First-principles data

formula, space group, case, method, remark, result, experiment
ZrAu6Al, No. 123, -, EAM (force field), doubtful: it relaxed to a cell whose proportions differ from the given one's by over 8%, isotropic shear modulus μ (Hill approximation) 18.50 GPa; aggregate Young's modulus Y (VRH) 52.90 GPa; elastic modulus C11 134.2 GPa; elastic modulus C12 118.1 GPa; elastic modulus C13 120.9 GPa; elastic modulus C33 141.2 GPa, -
CdI2-type SiS2, -, -1.5% (0001) biaxial strain, r2SCAN+D3(BJ), -, strain energy 6.885 meV/atom; mean in-plane stress (negative in compression) -4.181 GPa, -
PtN2O2, No. 166, at 3 GPa, SevenNet-l3i5+D3(BJ) (machine-learned potential), -, lowest zone-centre optic mode frequency (negative when imaginary) -113.9 1/cm, -
L12 VPd3, -, "uniaxial [111] strain of +2.25%, laterally clamped", DFT-r2SCAN, not the ground state, mean nearest-neighbour (NN) spacing 2.741 Å; shortest bond length from Pd to its first coordination sphere 2.741 Å; d_max from Pd to its first coordination shell 2.783 Å, -
AuNi2In, I-4m2, -, DFT-HSE06, -, cell volume per atom 14.5 Å³/atom, -
GeSn3S7Se, No. 156, -, r2SCAN+rVV10, -, mass per unit volume 4.473 g/cm³; mean nearest-neighbour (NN) spacing 2.548 Å; lattice parameter a 3.623 Å; unit-cell edge length c 23.91 Å; average Ge-site bond length (6 nearest neighbors) 2.477 Å, -
NbPb2CGe2, No. 119, -, DFT-PBEsol, without LO-TO splitting, highest optical phonon frequency at Γ 519 1/cm, -
FeCl4, No. 65, -, rev-vdW-DF2, -, magnetic moment per atom 0.00 μB per atom, -
orthorhombic LaScO3, Pnma, +1.2% uniaxial strain along [010], r2SCAN+D3(BJ)-ATM, -, cell volume per atom 13.3 Å³/atom, unstrained LaScO3 (Pnma): volume 13.31 Å³/atom (diffraction)
LaAgSSe, R-3m, -, DFT-PBEsol, -, lowest zone-centre optic mode frequency (negative when imaginary) 24.21 1/cm, -
KLuSe2, No. 164, -, DD-r2SCANH, -, theoretical energy gap 3.63 eV, -
NaRhS2, No. 166, -, DFT-PBEsol, without LO-TO splitting, highest optical phonon frequency at Γ 347 1/cm, -
cubic CdO2, -, -, PBEsol+D3(BJ), -, highest zone-center phonon frequency of the computed cell 863.0 1/cm, -
AgIn2, No. 123, -, AM05, doubtful, ⟨vF⟩ 11.09 10⁵ m/s, -
BaSr4, No. 166, -, DFT-HSE06, -, density of states within about 0.2 eV of the Fermi energy 1.283 states/eV per atom, -
BaSrCo2Ga2Sn4, Amm2, -, DFT-PBEsol, without LO-TO splitting, highest optical phonon frequency at Γ 261 1/cm, -